We ran rev-vdW-DF2 on a neutral Si-on-Ge antisite (site 2 of 2) in Ge2Si3C3 (space group Pm) (32-atom cell) and found that its average DOS within approximately ±0.4 eV of the Fermi level is 0.148 states/eV per atom. When CsRbNiCl5 (space group Imm2) is calculated with DFT-PBEsol, the net magnetization is 0.12 μB/atom. We ran DFT-HSE06 on the (1 1 0) surface plane of Zr4VCN4 (space group I4mm) (9.0 Å thin film) and found that its average DOS within approximately ±0.2 eV of the Fermi level is 0.168 states/eV per atom, its spin polarization near E_F is 8.23 % and its highest spin magnetic moment among all atomic sites is 1.880 μ_B. When a S-on-N substitution (site 4 of 6) in ScGa2Al3N6 (space group P3m1) (site fraction 1/18) is calculated with DFT-HSE06 (remark: doubtful: the cell isn't fully relaxed), the substitution energy is 2.76 eV. We ran DFT-HSE06 on an As-on-Sn substitution in Pt2Zn3Sn2 (space group P63/mmc) (site fraction 1/12) and found that its substitution energy is 0.53 eV. We ran DFT-HSE06 on TiRu2Ni (space group P4/mmm) and found that its calculated band gap E_g is 0.00 eV. We ran DFT-PBEsol on a Mo-on-Ti substitution in TiCu2Al4 (space group R3m) (site fraction 1/4) and found that its average DOS within approximately ±0.4 eV of the Fermi level is 0.491 states/eV per atom. We ran DFT-r2SCAN on Na2OsRuF12 (space group C2) (remark: doubtful: it includes the strain energy of another functional's geometry) and found that its excess enthalpy over a mechanical mixture of P312 NaRuF6 and P312 NaOsF6 is 0.065 meV/atom. We ran DD-r2SCANH on Sn substituting for V in Zn3V2O8 (space group Cmce) (1 in 4) and found that its calculated largest gap near E_F is 3.666 eV, its calculated occupied-unoccupied gap is 0.908 eV, its total spin moment per cell is 1 μ_B and its highest spin magnetic moment among all atomic sites is 0.282 μ_B. Experiment gives undoped Zn3V2O8 (Cmce) a band gap of 2.96 eV (powder, UV-vis absorption edge with integrating sphere). We ran DFT (LDA) on the (1 0 0) surface plane of Nb2Al3 (space group C2/m) (6.9 Å thin film) and found that its electron work function is 4.01 eV. We ran SCAN+rVV10 on the (0 1 0) surface plane of MgY2Te4 (space group C2/m) (4.3 Å thin film) and found that its calculated band gap E_g is 2.46 eV. We ran r2SCAN+rVV10 on the neutral Ir vacancy (site 3 of 3) in Ir3NiSi2 (space group P-4m2) (24-atom simulation cell) and found that its average DOS within approximately ±0.4 eV of the Fermi level is 0.563 states/eV per atom. When the neutral La vacancy in a sheet of LaHI2 (64-atom simulation cell) is calculated with DFT-HSE06 (remark: doubtful), the highest spin magnetic moment among all atomic sites is 0.639 μ_B. When Sc2AgGa2 (space group C2/m) is calculated with DFT-r2SCAN, the minimum nearest-neighbour distance is 2.464 Å. We ran EAM (force field) on the (1 1 0) surface plane of AuCu4 (space group I4/mmm) (5.8 Å thin film) and found that its γ_surf is 1.39 J m-2. Measurements on Cu0.8Au0.2 (alloy) find a mean surface energy of 1.16 J/m² (1123 K). When a Re-on-vanadium substitution in calcium metavanadate (space group C2/m) (Re doping level: 25%) is calculated with DFT (LDA) (remark: doubtful: the moment doesn't fit the electron count, so bands are partly filled on this k-mesh), the total spin moment per cell is 1.624 μ_B and the highest spin magnetic moment among all atomic sites is 0.577 μ_B. When the (100) surface of Zr2MoN3 (space group C2/m) (5.7 Å film) is calculated with MACE-MPA-0 (machine-learned potential), the γ_surf is 1.78 J m-2. We ran HSEsol on the (0001) surface plane of Ta2NbCo9 (space group R-3m) (18.5 Å thin film) (remark: doubtful) and found that its electron work function is 5.09 eV. We ran SCAN+rVV10 on the (1 0 0) surface plane of Sn2HgBi2 (space group P-1) (4.4 Å thin film) (remark: doubtful) and found that its electron work function is 4.29 eV. We ran DFT-PBEsol on Zn3RuOs2F18 (space group P3) and found that its net magnetization is 0.25 μB/atom. We ran DFT-r2SCAN on the (0 0 1) surface plane of MgNb2S4 (space group Pnnm) (5.0 Å thin film) and found that its ionization energy is 4.63 eV. We ran DFT-r2SCAN on SnGePb3Si3 (space group Cm) and found that its density is 6.323 g/cm^3, its mean NN distance is 2.561 Å, its a is 8.779 Å, its unit cell dimension b is 8.669 Å, its c is 6.193 Å and its conventional unit-cell parameter β is 90.52 °. When the (0 0 1) surface plane of Pb2PdCl6 (space group P21/c) (12.1 Å thin film) is calculated with DFT-HSE06, the γ_surf is 0.13 J m-2. We ran DFT-r2SCAN on an As-on-Te substitution (next to 3 Cu and 1 Ga) in copper gallium ditelluride (space group P3m1) (site fraction 1/18) (remark: doubtful: the average over energy may be far from the value at the Fermi level itself, and can even change the other way) and found that its average DOS within approximately ±0.4 eV of the Fermi level is 0.203 states/eV per atom. We ran DFT-r2SCAN on a Fe-on-Pt substitution in Rh2PtNi (space group P4/mmm) (site fraction 1/8) (remark: doubtful) and found that its substitution energy is -0.09 eV. When a two-dimensional crystal of BiSbSeTe2 (space group Cm) (thickness of 2 layers) is calculated with vdW-DF, the reciprocal of the direction-averaged inverse hole effective mass is 0.382 m_0. We ran DFT-r2SCAN on a (110) film of CaY2Ru (about 10 Å thick (on the ordered crystal's own axes), with Sr for the outermost Ca) and found that its electron work function is 2.91 eV. When a two-dimensional crystal of ordered GaSe0.75S0.25 (space group Pmc21) (layer count 1) is calculated with HSE06+D3, the calculated minimum direct energy gap is 3.057 eV. We ran DFT-PBEsol on a Li-on-Pd substitution (next to 2 Mn, 2 Ni and 8 Pd) in MnPd6Ni (space group P4/mmm) (site fraction 1/24) and found that its average DOS within approximately ±0.4 eV of the Fermi level is 1.270 states/eV per atom, its spin polarization near E_F is -17.02 %, its total spin moment per cell is 23.32 μ_B and its highest spin magnetic moment among all atomic sites is 3.909 μ_B. We ran r2SCAN+SOC on the (10-10) surface plane of SrRh2 (space group P63/mmc) (4.7 Å thin film) and found that its average DOS within approximately ±0.2 eV of the Fermi level is 1.102 states/eV per atom. When neutral In on the Y site (8-fold site) in Y3ScIn4 (space group P4/mmm) (32-atom cell, chemical potentials of the pure elements) is calculated with r2SCAN+SOC (remark: doubtful: it includes the strain energy of another functional's geometry), the ΔE_f is 1.22 eV. We ran rev-vdW-DF2 on a neutral Mg vacancy in SrMgGaGe2 (space group I-4m2) (25-atom cell) and found that its average DOS within approximately ±0.4 eV of the Fermi level is 0.362 states/eV per atom.